Calculated properties

- VAsO₅ (P1): r2SCAN V/N 15.1 A^3/atom; vs observed: VAsO5 (P21/c): volume = 11.92 Å³/atom (298 K, diffraction)